DFT results

| formula | symmetry | method | remark | formation energy [eV per atom] | experiment |
|---|---|---|---|---|---|
| trigonal VMo2Si2C5 | P3m1 | PBEsol | - | 0.25 | - |
| monoclinic calcium magnesium tungstate | P21/c | PBEsol | - | -2.87 | - |
| Si2CGe | C2/m | HSE06 | doubtful: it includes the strain energy of another functional's geometry | 1.16 | - |
| tetragonal ruthenium bismuth iodide RuBi4I2 | I4/m | rev-vdW-DF2 | - | -0.30 | - |
| monoclinic Sn3HfSSe7 | Cm | rVV10 | - | -0.56 | - |
| FeTiAs | P-62m | SevenNet-0 (machine-learned potential) | doubtful: it relaxed to a cell whose proportions differ from the given one's by over 8% | -0.43 | - |
| monoclinic TeSeO4 | C2 | TM | doubtful: it includes the strain energy of another functional's geometry | -0.88 | - |
| tetragonal CaAuBi intermetallic | P4/nmm | PET-OMat-S (machine-learned potential) | - | -0.59 | - |
| rhombohedral chromium nitride Cr3N2 | R-3c | HSE06 | - | 0.29 | - |
| WNi8 | I4/mmm | r2SCAN | - | -0.01 | - |
| rhombohedral cesium lanthanum indium chloride CsLaIn2Cl6 | R3 | PBEsol | - | -1.68 | - |
| tetragonal copper aluminum diselenide | P42/m | r2SCAN | - | -0.64 | - |
| rhombohedral cadmium indium bismuth telluride CdInBiTe | R3m | PBEsol | - | -0.14 | - |
| hexagonal Hf4Si2GeZn | P-6m2 | PBEsol+SOC | - | -0.37 | - |
| rhombohedral magnesium tin phosphide MgSn2P2 | R-3m | PBEsol+SOC | doubtful: it includes the strain energy of another functional's geometry | -0.25 | - |
| Pd3Cu3Ga2 | Pmmm | HSE06 | - | -0.50 | - |
| ZrPt2Sn | P42/mmc | PBEsol | - | -0.68 | - |
| rhombohedral MgCd3S2Se2 | R3m | LAK | doubtful: it includes the strain energy of another functional's geometry | -1.04 | - |
| SrCa4MgO6 | C2/m | r2SCAN | - | -3.08 | - |
| trigonal Mg3Cd3Se2Te4 | P3m1 | LDA | doubtful: it includes the strain energy of another functional's geometry | -0.67 | - |
| orthorhombic cadmium tin sulfide Cd2SnS3 | Immm | AM05 | - | -0.51 | - |
| LaFCl2 | P63/mmc | SevenNet-l3i5+D3(BJ) (machine-learned potential) | - | -3.12 | - |
| hexagonal titanium ruthenium aluminum carbide Ti4RuAlC2 | P-6m2 | RPA@r²SCAN | - | -0.65 | - |
| tetragonal Zr3Pt4Sb2As2 | I-42m | AM05 | doubtful: it includes the strain energy of another functional's geometry | -0.76 | - |
| tetragonal Ni2AgCuIn8 intermetallic | P422 | vdW-DF2 | - | 0.08 | - |
| hexagonal VPt3 intermetallic | P63/mmc | LDA | doubtful: it includes the strain energy of another functional's geometry | -0.44 | VPt3 (I4/mmm): formation enthalpy -110 kJ/mol (direct synthesis calorimetry at 1473 K) |
| Sc4Co2Cu | R-3m | r2SCAN | - | -0.18 | - |
| rhombohedral lithium bismuth niobium oxide LiBi2NbO6 | R3 | BEEF-vdW | - | -1.94 | - |
| rhombohedral Ca2Ir3Pb intermetallic | R-3m | rMS-RPBEl | - | -0.16 | - |
| tetragonal NbW5Mo2 intermetallic | P42/mmc | r²SCAN+rVV10 | doubtful: it includes the strain energy of another functional's geometry | -0.02 | - |
| trigonal RaP2O6 | P-31m | PBEsol | - | -2.41 | - |
| tetragonal Ti2RuNi2Al5 intermetallic | P4/mmm | PBEsol | - | -0.56 | - |